crystal, symmetry, system, observed, method, remark, volume [Å³ per atom]
In₂O₃, C2/m, -, In2O3 (R-3c): volume 12.61 Å³/atom (diffraction), DFT (PBEsol), -, 12
GaInS2, R-3m, -, -, HSE06 hybrid DFT, -, 21
quaternary Heusler MnCoNiSn, -, -, -, HSE06 hybrid DFT, -, 14
ZnAl2SeTe3, P1, -, -, HSE06 hybrid DFT, -, 29
Ni3Si, P63/mmc, -, -, PET-OMat-S (machine-learned potential), -, 11
HfTiSi₂O₈, C222, -1.5% uniaxial strain along [010], -, r2SCAN+D3(BJ)-ATM, -, 11
CaZn₂S₂Te, P3m1, -, -, r2SCAN meta-GGA, -, 26
TaOs₃, Pm3̄m, -, -, DFT (PBEsol), -, 15
LaMn₂AlGaB, P4mm, -, -, MS-PBEl, doubtful, 16
Ta2PdAuAl2, C2/m, -, -, AM05, -, 16
In₂HfCl₂Br₄, C2/m, -, -, DFT-LDA, -, 27
TaPt₄, I4/m, -, -, r2SCAN meta-GGA, -, 16
Rh₂CuSi, Fm3̄m, -, -, DFT (PBEsol), -, 12
Ti₃Sn, Pm3̄n, -, -, DFT-LDA, -, 17
Mg₃GeTe₄, I4̄2m, -, -, SevenNet-0 (machine-learned potential), -, 35
Ba2Cu3S5, Cmmm, -, -, HSE06 hybrid DFT, -, 24
BaCaTi2O6, R3, -, -, MACE-MPA-0 (machine-learned potential), -, 14
ErGeS, P4/nmm, -, -, MACE-MPA-0 (machine-learned potential), -, 21
GaIn4As4N, Imm2, -, -, r2SCAN meta-GGA, -, 24
K3TeH, Pm-3m, -, -, DFT (PBEsol), -, 29
Sc2TeSe3, Cm, -, -, DFT (PBEsol), -, 22
Sc₂InYN₄, R3m, -, -, DFT (PBEsol), -, 12
Mg₅TaO₆, C2/m, -, -, r2SCAN+rVV10, "doubtful: a missing or small moment may come from starting with too little spin, or none", 10
perovskite Ti₃AlC, -, -, -, r2SCAN meta-GGA, -, 14
CuNi₃In₄, Im3̄m, -, -, HSE06 hybrid DFT, -, 15
RhNiHg2, P4/mmm, -, -, DFT (PBEsol), -, 16
orthorhombic PtSi, -, -, volume 14.79 Å³/atom (diffraction), r2SCAN+SOC, -, 15
ZrPtIn, P6̄2m, -, -, SevenNet-0 (machine-learned potential), -, 20
ZnTe, P6422, -, ZnTe (F-43m): volume 28.22 Å³/atom (diffraction), DFT-LDA, -, 25
KAgO, P4/nmm, -, KAgO (I-4m2): volume 22.20 Å³/atom (diffraction), WC, -, 17
PbMgBiH, P4/nmm, -, -, DFT-LDA, -, 22
BAl₄As₄Sb, Imm2, -, -, DFT (PBEsol), -, 22